Calculated properties

Compound & Symmetry & System & Method & Remark & Computed E_gap [eV] & measured \\
\hline
orthorhombic Sc₃VO₄Cl₄ & Fmm2 & - & HSE12 & - & 4.15 & - \\
tetragonal CdZnSe₂ & I-42d & - & evGW0@r²SCAN & - & 2.06 & CdZnSe2 (alloy, F-43m): band gap = 2.1 eV (experimental value quoted from Adachi's 2009 compilation) \\
tetragonal GeSiC₂ & P-4m2 & +1.2% biaxial strain in the (001) plane & PBE0 & - & 3.30 & - \\
rhombohedral Sc₂SeTe₂ & R-3m & - & optB86b-vdW & - & 0.00 & - \\
tetragonal MgLu₂Zn & P4/mmm & - & HSE & - & 0.00 & - \\
hexagonal AlCu & P6/mmm & -1.2% uniaxial strain along [1-100] & GGA-PBEsol & - & 0.00 & unstrained AlCu (body-centered orthorhombic): band gap = 0 eV (metallic, no gap) \\
tetragonal Cu₂ScAlSe₄ & I-42m & +1% biaxial strain in the (001) plane & Hartree-Fock & - & 8.85 & - \\
tetragonal In₂AlNP₂ & I-4m2 & - & GGA-PBEsol & - & 0.00 & - \\
orthorhombic KLaTi₂O₆ & Imm2 & on the lattice of KLaSn2O6 & GGA-PBEsol & - & 2.37 & - \\
orthorhombic Ge₇C & Amm2 & +0.8% biaxial strain in the (001) plane & HSE12 & - & 0.00 & - \\
rhombohedral LuBiO₃ & R-3 & on the lattice of LaBiO3 & HSE & - & 4.11 & - \\
tetragonal Fe₄Co₅ & I4/mmm & on the lattice of Fe4Pd5 & rVV10 & - & 0.00 & - \\
Ba2IrZnN & P4/mmm & -2% uniaxial strain along [110] & HSE & - & 0.00 & - \\
Au2AsPO8 & C2 & +3.6% uniaxial strain along [010] & SCAN+rVV10 & doubtful: it relaxed to a cell whose proportions differ from the given one's by over 8% & 2.54 & - \\
hexagonal TiTe₂ & P6₃/mmc & - & vdW-DF2 & - & 0.00 & TiTe2 (P-3m1): band gap = 0 eV (metallic, no gap) \\
trigonal ScAgSe₂ & P-3m1 & at 3 GPa & PBE0 & - & 1.85 & - \\